DFT results

crystal; symmetry; case; theory; remark; result; measured
Ta3WSi2; Fmm2; -; HSE06; -; heat of formation -0.52 eV per atom; -
Nb; Pm-3n; -; MS-B86bl; -; V/N 18.3 Å³/atom; Nb (Im-3m): volume = 18.56 Å³/atom (diffraction)
MnPt; No. 51; -; AM05; -; "density of states N(E) averaged over approximately E_F ± 0.4 eV 0.563 states/eV per atom; largest atomic spin magnetic moment 3.707 μ_B"; MnPt (tetragonal, P4/mmm): ordered moment = 4.3 μB (for Mn, 290 K)
Nb3Pt2; No. 139; -; r2SCAN; -; V/N 16.6 Å³/atom; -
NbPt3; P4/mmm; -; optB88-vdW; -; "density of states N(E) averaged over approximately E_F ± 0.2 eV 0.842 states/eV per atom; Fermi velocity averaged over the Fermi surface 5.220 10⁵ m/s"; -
In3GaP3As; No. 6; -; r2SCAN; without LO-TO splitting; highest Γ-point phonon frequency 347 1/cm; -
BaAu2O2; No. 141; -; PBEsol; -; "c13 69.74 GPa; c33 171.7 GPa; c44 2.08 GPa; ν_VRH 0.433"; -
SbPO4; No. 63; -; MACE-MPA-0 (machine-learned potential); -; V/N 15.0 Å³/atom; -
ScInAl2N4; No. 82; -; PBEsol; -; effective mass of electrons 0.31 m_e; -
Hf4SnS6Se4; No. 156; -; optB88-vdW; doubtful: it includes the strain energy of another functional's geometry; heat of formation -1.39 eV per atom; -
In3AlN4; P-43m; +1% biaxial strain in the (001) plane; PBEsol; -; "E(ε) − E(0) 1.281 meV per atom; mean in-plane stress (negative in compression) 1.585 GPa"; -
TiGaAl2; I4/mmm; -; HSE06; -; heat of formation -0.45 eV per atom; -
CuGa3As2Se2; P-4m2; -; PET-MAD-S 1.6 (machine-learned potential); -; "c44 44.72 GPa; ν_VRH 0.271; isotropic aggregate V_P 4.489 km/s; v_t (polycrystal) 2.514 km/s; Debye temperature Θ_D from the average sound velocity 295.6 K"; -
B2NP; P3m1; -; HSEsol; -; "calculated E_g (direct) 1.886 eV; directionally averaged hole effective mass (harmonic mean) 0.311 m_e; Hill-averaged shear modulus G_H 212.3 GPa; aggregate Young's modulus Y (VRH) 491.9 GPa; c11 511.2 GPa; c12 95.04 GPa"; -
NaInO2; No. 122; -; HISS; doubtful: it relaxed to a cell whose proportions differ from the given one's by over 8%; calculated E_g (direct) 3.940 eV; NaInO2 (rhombohedral delafossite, R-3m): band gap = 3.9 eV (powder, diffuse reflectance spectroscopy)
Mn2CoAl; No. 216; +0.5% axial strain in the [001] direction; HSE06; -; V/N 13.2 Å³/atom; -